DFT results

According to PBE, the (110) face of CSi2 (space group Imma, no. 74) (7.6 Å film) (remark: doubtful: it includes the strain energy of another functional's geometry) has a specific surface energy of 1.21 J/m2. At the PET-OMat-S (machine-learned potential) level, the (010) face of InSc2BN4 (space group Cm, no. 8) (5.2 Å film) (remark: doubtful: the cells may differ in a second way, such as a distortion that only some of them made, so their differences needn't come from the stated change) shows a specific surface energy of 0.98 J/m2. According to PBE, Sn3PtSe4S4 (space group C2/m, no. 12) (remark: doubtful: it includes the strain energy of another functional's geometry) has an enthalpy of mixing ΔH_mix from the R-3m end members Sn3PtS8 and Sn3PtSe8 of 7.797 meV/atom. According to PBE, Cu(Ru) in ZrRuP (space group P31m, no. 157) (1 in 9) has a cell parameter a of 6.456 Å, a c-axis length of 3.811 Å, a ⟨d⟩ from the doped site to its 12 NNs of 2.782 Å and a change in cell volume per atom of -0.153 %. According to RPBE, the (11-20) face of InGaTe2 (space group R-3m, no. 166) (6.3 Å film) has an electron work function of 4.16 eV. At the r2SCAN+D3(BJ) level, a nanosheet of HfS3 (space group P21/m, no. 11) (1 layer) shows an E_vac − E_VBM of 6.21 eV. At the r²SCAN level, Ba2BiSbO4Cl2 (space group Amm2, no. 38) (remark: doubtful: it includes the strain energy of another functional's geometry) shows an enthalpy of mixing ΔH_mix from the Cmcm end members BaSbO2Cl and BaBiO2Cl of -1.422 meV/atom. According to PBE, rutile-type SiO2 has a calculated largest spacing between adjacent energy levels near the Fermi level of 5.283 eV and a calculated gap between the highest occupied and lowest unoccupied levels of 5.283 eV. Experimentally, it has an optical gap of 8.75 eV (single crystal, 290 K, optical absorption threshold). According to PBEsol, PbSnS2 (space group C2/m, no. 12) has a cell parameter a of 13.02 Å, a lattice constant b of 5.824 Å, a c-axis length of 8.254 Å, a theoretical density of 6.547 g/cm3, an avg. NN distance rNN of 2.883 Å and a cell angle beta (conventional cell) of 108.5 °. Experimentally, PbSnS2 (teallite, Pnma) has a density of 6.36 g/cm³. At the LDA level, the (010) surface of C54 TiSi2 (space group Fddd) (8.3 Å film) shows a calculated bandgap of 0.00 eV. Experiment gives bulk TiSi2 (face-centred orthorhombic, Fddd) a band gap of 0 eV (a metal, no gap). At the PBE+D3(BJ) level, the (010) face of Cu2Al3 (space group C2/m, no. 12) (13.1 Å film) shows an average DOS within approximately ±0.2 eV of the Fermi level of 0.339 states/eV per atom. At the PBEsol level, Nb4P4Se3S (space group C2) shows an enthalpy of mixing ΔH_mix from the Immm end members NbPSe and NbPS of 7.568 meV/atom. At the SevenNet-0 (machine-learned potential) level, F(C) in Ti4CN3 (space group Pm-3m, no. 221) (1 in 4) shows a substitution energy of -1.64 eV. At the HSE06@PBE level, a nanosheet of Re3Te2Se2Br (space group P-1, no. 2) (2 layers) shows an E_vac − E_VBM of 6.06 eV. At the MACE-MPA-0 (machine-learned potential) level, TiGe3N4O2 (space group P1, no. 1) shows a shear sound speed (polycrystalline) of 3.082 km s⁻¹ and a Debye characteristic temperature from elastic data of 412.9 K. At the r²SCAN level, RuRhAgAl (space group F-43m) shows a cell parameter a of 6.137 Å. According to PW91, S substituting for Br in AgNaBr2 (space group R-3m) (1 in 14) (remark: doubtful: it includes the strain energy of another functional's geometry) has a substitution energy of 2.01 eV. According to AM05, a neutral Al vacancy (site 3 of 4) in InAl2N3 (space group P3m1) (48-atom cell) (remark: doubtful: the moment doesn't fit the electron count, so bands are partly filled on this k-mesh) has a total magnetization of the cell of 1.995 Bohr magnetons and a largest on-site spin moment of 0.494 Bohr magnetons. At the LDA level, a nanosheet of PbSnO2 (space group P4/nmm, no. 129) (2 layers) shows an E_vac − E_VBM of 3.80 eV. At the HSE06 level, the (010) face of AgBiS (space group Pnma, no. 62) (6.6 Å film) shows an E_vac − E_VBM of 5.22 eV. At the PBEsol level, Cd2SiO4 (space group Imma, no. 74) shows a theoretical density of 6.327 g/cm3, an avg. NN distance rNN of 1.918 Å, a cell parameter a of 5.827 Å, a lattice constant b of 6.136 Å, a c-axis length of 9.305 Å and a mean Si–neighbor distance (6 nearest neighbors) of 1.852 Å. At the PBEsol level, In2CO (space group P-6m2) shows a cell parameter a of 3.872 Å and a c-axis length of 4.724 Å. According to r²SCAN, H(i)^{0} in Tc2Al (space group I4/mmm, no. 139) (27-atom cell) has an average DOS within approximately ±0.4 eV of the Fermi level of 0.441 states/eV per atom. According to PBEsol, BaSrZrRuO6 (space group F-43m, no. 216) has a magnetic moment of 0.20 μ_B/atom.